First-principles data

Compound; Symmetry; System; Method; Result; measured
Bi2SeO6; Ccce; -; HISS+SOC; calculated minimum direct band gap 3.573 eV; -
Sc2CrH6; Fm-3m; (111) facet, 15.0 Å film; HISS; calculated minimum direct band gap 1.891 eV; -
ZrSn4S10; C2/m; -; HSE06+D3(BJ); "calculated minimum direct band gap 2.005 eV; direction-averaged hole mass mh (harmonic mean) 0.677 m₀"; -
scandium sesquitelluride; C2/m; (010) facet, 12.2 Å film; DFT (r2SCAN); calculated minimum direct band gap 0.952 eV; -
CdHgTe2; Pnma; (100) facet, 11.6 Å film; hybrid DFT (HSE06); calculated minimum direct band gap 1.605 eV; -
cadmium(II) oxide; -; (101)-oriented slab, about 10 Å thick, with Zn for the outermost Cd; HLE17; calculated minimum direct band gap 1.915 eV; -
CdZn3S4; Pmn21; (010) facet, 13.4 Å film; DFT (LDA); calculated minimum direct band gap 1.732 eV; Cd0.25Zn0.75S (alloy, P63mc): band gap 3.2 eV (film, optical absorption)
Sr6SeTe5; C2/m; (010) facet, 6.9 Å film; GW (G₀W₀@PBEsol); calculated minimum direct band gap 2.505 eV; -